Simulation summary

DFT (PBEsol) predicts that Sn₂Ni₃Sb₂ (C2/m) ((100) in-plane biaxial strain of -1%) has a near-Fermi-level density of states (DOS, window half-width ≈ 0.2 eV) of 0.421 states/eV per atom, an E_strain of 2.054 meV per atom and an average of the two in-plane principal stresses (tension taken as positive) of -1.769 GPa.

DFT (PBEsol) predicts that In₄Ag₃Sb (Pm) (+1.5% [100]/[010] shear strain) has a near-Fermi-level density of states (DOS, window half-width ≈ 0.2 eV) of 0.367 states/eV per atom, an E_strain of 0.220 meV per atom and a shear stress of 0.212 GPa.

PBE+D3(BJ) predicts that BiVSe4 (Cm) has a near-Fermi-level density of states (DOS, window half-width ≈ 0.2 eV) of 0.545 states/eV per atom, a spin polarisation in the vicinity of the Fermi level of 9.11 % and a highest spin magnetic moment among all atomic sites of 0.318 Bohr magnetons.

r2SCAN meta-GGA predicts that ScTa (P4/mmm) has a near-Fermi-level density of states (DOS, window half-width ≈ 0.2 eV) of 1.001 states/eV per atom and a mean magnitude of the group velocity on the Fermi surface of 3.671 10⁵ m/s.

r2SCAN meta-GGA gives AlTi₂N MAX phase ((0001) plane strained biaxially by -3%, remaining dimensions unchanged) a near-Fermi-level density of states (DOS, window half-width ≈ 0.2 eV) of 0.420 states/eV per atom.

rVV10 gives Ni₈CO (P4/mmm) (moments aligned ferromagnetically) a near-Fermi-level density of states (DOS, window half-width ≈ 0.2 eV) of 1.298 states/eV per atom, a spin polarisation in the vicinity of the Fermi level of -36.41 % and a highest spin magnetic moment among all atomic sites of 0.613 Bohr magnetons.

r2SCAN meta-GGA predicts that Ge₉C (Cm) ((010) in-plane biaxial strain of +3%) has a near-Fermi-level density of states (DOS, window half-width ≈ 0.2 eV) of 0.060 states/eV per atom.

r²SCAN+rVV10 gives ZrNiGe2Si2 (C2) a near-Fermi-level density of states (DOS, window half-width ≈ 0.2 eV) of 0.474 states/eV per atom.

r2SCAN meta-GGA gives face-centered cubic metallic silver a near-Fermi-level density of states (DOS, window half-width ≈ 0.2 eV) of 0.258 states/eV per atom, a mean magnitude of the group velocity on the Fermi surface of 14.71 10⁵ m/s, a Voigt–Reuss–Hill shear modulus of 30.09 GPa, a modulus of elasticity (Hill average) of 82.38 GPa, a second-order elastic constant C11 of 126.0 GPa and a second-order elastic constant C12 of 94.13 GPa. Measurements on Ag (Fm-3m) find a shear modulus of 30 GPa (bulk), a Young's modulus of 79 GPa (fcc), a C11 of 124 GPa (A1, single crystal, 298 K, adiabatic) and a C12 of 90 GPa (fcc, single crystal).

RPBE gives an ultrathin sheet of SnNbS₄ (in-plane uniaxial ε = +0.75%, ⊥ shortest lattice translation) a near-Fermi-level density of states (DOS, window half-width ≈ 0.2 eV) of 0.451 states/eV per atom.

DFT (PBEsol) predicts that TiTaAl2 (Pmmm) has a near-Fermi-level density of states (DOS, window half-width ≈ 0.2 eV) of 0.651 states/eV per atom, a mean magnitude of the group velocity on the Fermi surface of 4.097 10⁵ m/s, a Voigt–Reuss–Hill shear modulus of 70.75 GPa, a modulus of elasticity (Hill average) of 182.2 GPa, a polycrystalline Poisson's ratio ν (Hill average) of 0.288 and a polycrystalline longitudinal sound velocity of 5.697 km s⁻¹.

r2SCAN meta-GGA predicts that SnPb2SiGe4 (Amm2) (+1.5% biaxial strain in the (010) plane, other dimensions held) (remark: doubtful: the average over energy may be far from the value at the Fermi level itself, and can even change the other way) has a near-Fermi-level density of states (DOS, window half-width ≈ 0.2 eV) of 0.083 states/eV per atom.

DFT (PBE) predicts that NiPdSi (P6̄2m) ((112̄0) in-plane biaxial strain of +2%) has a near-Fermi-level density of states (DOS, window half-width ≈ 0.2 eV) of 0.259 states/eV per atom, an E_strain of 6.739 meV per atom and an average of the two in-plane principal stresses (tension taken as positive) of 3.997 GPa.

DFT (PBEsol) predicts that LiCuPbN2 (P-4m2) (at 4 GPa) (remark: doubtful) has a near-Fermi-level density of states (DOS, window half-width ≈ 0.2 eV) of 0.141 states/eV per atom.

r2SCAN meta-GGA gives Pd₅Pt (Pmmm) a near-Fermi-level density of states (DOS, window half-width ≈ 0.2 eV) of 1.967 states/eV per atom.

r2SCAN meta-GGA predicts that Co (cobalt metal) (Fm3̄m) has a near-Fermi-level density of states (DOS, window half-width ≈ 0.2 eV) of 0.663 states/eV per atom, a mean magnitude of the group velocity on the Fermi surface of 5.389 10⁵ m/s, a spin polarisation in the vicinity of the Fermi level of -60.94 % and a highest spin magnetic moment among all atomic sites of 1.946 Bohr magnetons. When Co (cubic close-packed (fcc), nanocrystalline, Fm-3m) is measured, the ordered moment is 1.8 μB (film, 21.6 nm, for Co, 300 K, SQUID magnetometry).